{"formula": "Ag2HgSiO4", "sg": "Fmm2", "xc": "HSE06 with spin-orbit coupling where it matters, at 300 K", "density-of-states mass of the electrons in HSE06 [mₑ]": 0.33}
{"formula": "Ag2LiSbS4", "sg": "I-4", "xc": "r2SCAN+rVV10", "net moment [μB/atom]": 0.00}
{"formula": "cubic sodium tungstate(100) slab", "xc": "r2SCAN meta-GGA", "ionization energy [eV]": 6.69}
{"formula": "Ir3Ga", "sg": "Pm-3m", "xc": "r2SCAN meta-GGA", "density [g/cm³]": 18.86, "cohesive energy [eV/atom]": 6.10, "states at Fermi level [per eV per atom]": 1.16}
{"formula": "RhCuTe2", "sg": "P-3m1", "case": "no spin", "xc": "r2SCAN+D4", "density [g/cm³]": 8.35, "states at Fermi level [per eV per atom]": 0.464}
{"formula": "zinc-blende BeSe", "sg": "F-43m", "lab value": "smallest direct gap = 5.5 eV (zincblende, direct gap at zone centre), band gap = 4.3 eV (adamantine, 300 K), density = 4.32 g/cm³", "xc": "HSE06+D3", "calculated least direct gap [eV]": 5.77, "calculated band gap with spin-orbit coupling [eV]": 3.22, "density [g/cm³]": 4.46, "energy above competing phases [meV/atom]": -930}
{"formula": "W18Si36H", "sg": "Pmm2", "case": "no spin", "xc": "r2SCAN meta-GGA", "density [g/cm³]": 9.86, "cohesive energy [eV/atom]": 5.98, "states at Fermi level [per eV per atom]": 0.069}
{"formula": "LiMgVO4", "sg": "I-4", "lab value": "LiMgVO4 (Cmcm): volume = 10.80 Å³/atom (293 K, diffraction)", "xc": "r2SCAN+U", "volume [Å³/atom]": 13.0}
{"formula": "Mo9Ta4Sb4", "sg": "C2/m", "xc": "r2SCAN meta-GGA", "volume [Å³/atom]": 18.1}
{"formula": "Al2CuSbTe2", "sg": "I-4m2", "xc": "r2SCAN+rVV10", "density [g/cm³]": 4.93, "energy above competing phases [meV/atom]": 31, "cohesive energy [eV/atom]": 3.57}
{"formula": "NbHfC2", "sg": "P6_3/mmc", "xc": "r2SCAN meta-GGA", "density [g/cm³]": 10.38, "energy above competing phases [meV/atom]": 56, "cohesive energy [eV/atom]": 7.83, "states at Fermi level [per eV per atom]": 0.57}
{"formula": "Zr4C3S", "sg": "P6_3/mmc", "xc": "r2SCAN meta-GGA", "net moment [μB/atom]": 0.00}
{"formula": "lithium orthovanadate (Li3VO4)", "sg": "Pmn2_1", "case": "(010) surface plane", "xc": "r2SCAN+rVV10", "surface energy [J/m2]": 0.62}
{"formula": "Al8ZnPt5Ni5Ti(1110) slab", "sg": "I-4m2", "xc": "RPBE", "adsorption energy of C by RPBE [eV]": 2.48}
{"formula": "protactinium (Pa)", "sg": "Fm-3m", "case": "no spin", "lab value": "Pa (I4/mmm): cohesive energy = 606 kJ/mol (0 K); Pa (body-centred tetragonal, I4/mmm): density = 15.37 g/cm³ (293 K, X-ray)", "xc": "r2SCAN meta-GGA", "density [g/cm³]": 15.28, "cohesive energy [eV/atom]": 6.34, "states at Fermi level [per eV per atom]": 1.514}
{"formula": "Hg3Se2S", "sg": "Cc", "xc": "r2SCAN+rVV10", "density [g/cm³]": 7.88, "energy above competing phases [meV/atom]": 32, "cohesive energy [eV/atom]": 2.00, "states at Fermi level [per eV per atom]": 0.01}
{"formula": "ZnNi3Si4As", "sg": "C2/c", "xc": "r2SCAN meta-GGA", "density [g/cm³]": 5.81, "energy above competing phases [meV/atom]": 94, "cohesive energy [eV/atom]": 4.41, "states at Fermi level [per eV per atom]": 0.24}
{"formula": "BaMnF4", "sg": "Cmc21", "xc": "r2SCAN+U", "net moment [μB/atom]": 0.00}
{"formula": "BiSnW12Ta9", "sg": "I4/mmm", "xc": "r2SCAN meta-GGA", "net moment [μB/atom]": 0.00}
{"formula": "Sc16CsTe20", "sg": "P2/m", "xc": "r2SCAN+rVV10", "elongation of the equilibrium shape": 1.03, "flatness of the equilibrium shape": 2.62, "share of the equilibrium shape on its main form of face [%]": 58, "mean surface energy of the equilibrium shape [J/m²]": 0.42, "formation energy of a 5 nm particle [eV per atom]": -1.302, "sphericity of the equilibrium shape": 0.75}
{"formula": "ReLaBa2O6", "sg": "C2/m", "xc": "r2SCAN meta-GGA", "largest atomic moment [μB]": 0.89, "magnetisation [T]": 0.00, "lead of parallel spins over the best other order [meV per magnetic atom]": -13}
{"formula": "LaPtAuSn2", "sg": "P21/m", "case": "(100) surface", "xc": "r2SCAN meta-GGA", "work function [eV]": 4.16}
{"formula": "Ta2Si3N6", "sg": "R-3m", "case": "(0001) surface", "xc": "r2SCAN meta-GGA", "ionization energy [eV]": 5.53}
{"formula": "AlSr3NaSb2Se2", "sg": "P2/m", "xc": "r2SCAN meta-GGA", "bulk modulus [GPa]": 39}
{"formula": "Ti2ZnN", "sg": "Cmcm", "xc": "RPBE", "remark": "−2.02 eV on another face", "adsorption energy of Cl by RPBE [eV]": -1.36}
{"formula": "Mg2NBr", "sg": "Pna21", "xc": "r2SCAN meta-GGA", "net moment [μB/atom]": 0.00}
{"formula": "FeSi64", "sg": "P-43m", "xc": "r2SCAN meta-GGA", "shear modulus [GPa]": 67, "Young's modulus [GPa]": 164}
{"formula": "Hf5CsN6", "sg": "R-3m", "xc": "r2SCAN meta-GGA", "bulk modulus [GPa]": 188}
{"formula": "Zr2SrCN2", "sg": "P-3m1", "xc": "r2SCAN meta-GGA", "energy of formation [eV/atom]": -1.36}
{"formula": "Lu2Ge2O7", "sg": "C2/m", "case": "(132) surface", "xc": "r2SCAN meta-GGA", "surface energy [J/m2]": 1.24}
{"formula": "Ir2Te3Se3", "sg": "Fdd2", "xc": "r2SCAN+rVV10", "density [g/cm³]": 9.06, "energy above competing phases [meV/atom]": 13, "cohesive energy [eV/atom]": 4.13}
{"formula": "Be2ZnSeS2", "sg": "Cmc2_1", "xc": "r2SCAN+rVV10", "net moment [μB/atom]": 0.00}